Calculated properties

| Crystal | Space group | Case | Functional | Remark | Electron work function [eV] | experiment |
|---|---|---|---|---|---|---|
| (010)-oriented Mg<sub>5</sub>Rh<sub>6</sub>Bi surface | Cmmm | 19.8 Å film | N12 | - | 4.00 | - |
| AgSnMnTe<sub>3</sub> | - | thin film exposing the (001) face, about 9 Å thick (on the ordered crystal's own axes), with Se for the outermost Te | DFT (r2SCAN) | - | 5.15 | - |
| Nb3CN2 | P-62m | (10-10) surface, 4.4 Å film | DFT (PBEsol) | - | 3.81 | - |
| (110)-oriented RuCuAl<sub>3</sub> surface | I4mm | 8.8 Å film | DFT (r2SCAN) | - | 4.48 | - |
| (001)-oriented Ti<sub>2</sub>Nb surface | I4/mmm | 8.7 Å film | HISS | - | 3.36 | - |
| NbRu3 | I4/mmm | (100) surface, 3.8 Å film | r2SCAN+SOC | - | 4.18 | - |
| (110)-oriented Nb<sub>2</sub>VAu surface | P4/mmm | 9.1 Å film | MGGAC | - | 4.43 | - |
| La<sub>2</sub>AuCu | - | thin film exposing the (110) face, about 8 Å thick (on the ordered crystal's own axes) | mBEEF | - | 2.99 | - |
| Fe2Co3 | R-3m | (0001) surface, 10.1 Å film | DFT (r2SCAN) | not the ground state | 4.92 | - |
| V<sub>5</sub>W<sub>4</sub>Ru | - | thin film exposing the (101) face, about 9 Å thick ({510} on the underlying cubic axes), with Ta for the outermost V | DFT (r2SCAN) | - | 3.85 | - |
| (11-20)-oriented 1T-PdSe<sub>2</sub> surface | P-3m1 | 7.5 Å film | HISS | - | 5.00 | PdSe2 (puckered pentagonal layered, Pbca): work function 4.88 eV (film, 20 layers, Kelvin probe force microscopy) |
| WSe<sub>2</sub> | - | Sc dopant on a W site (ScW) in a sheet, 25% Sc | TASK | - | 5.30 | - |
| Zr<sub>6</sub>CO<sub>2</sub> | - | thin film exposing the (10-10) face, about 15 Å thick (on the ordered crystal's own axes) | DFT (PBEsol) | - | 3.12 | - |
| (100)-oriented U<sub>2</sub>Pt<sub>2</sub>In surface | P4<sub>2</sub>/mnm | 7.4 Å film | DFT (PBEsol) | - | 3.44 | - |
| (10-10)-oriented MgYZn surface | P-62m | 12.9 Å film | vdW-DF-cx | - | 2.44 | - |
| Hf3Mn2Pd | P4/mmm | (110) surface, 9.0 Å film | hybrid DFT (HSE06) | - | 4.09 | - |
| (100)-oriented Pd<sub>4</sub>Au<sub>3</sub>In<sub>2</sub> surface | C2/m | 8.3 Å film | DFT (PBEsol) | - | 4.72 | - |
| (100)-oriented CaPtGe surface | Imm2 | 4.3 Å film | DFT (PBEsol) | doubtful | 3.15 | - |
| orthorhombic NiGe | Pnma | (010) surface, 3.4 Å film | DFT (PBEsol) | - | 4.86 | - |
| (110)-oriented AuAg<sub>5</sub> surface | P4/mmm | 6.1 Å film | AM05 | - | 4.25 | - |
| (100)-oriented V<sub>2</sub>AuS<sub>4</sub> surface | Imm2 | 4.7 Å film | WC | - | 4.91 | - |
| (110)-oriented AgSnBi surface | I4mm | 11.9 Å film | hybrid DFT (HSE06) | - | 4.10 | - |
| (11-20)-oriented Nb<sub>4</sub>AlC<sub>2</sub>P surface | P-6m2 | 7.9 Å film | r2SCAN+SOC | - | 3.70 | - |
| (100)-oriented Pd<sub>4</sub>Au<sub>4</sub>Ag surface | I4/mmm | 8.4 Å film | DFT (r2SCAN) | - | 5.14 | - |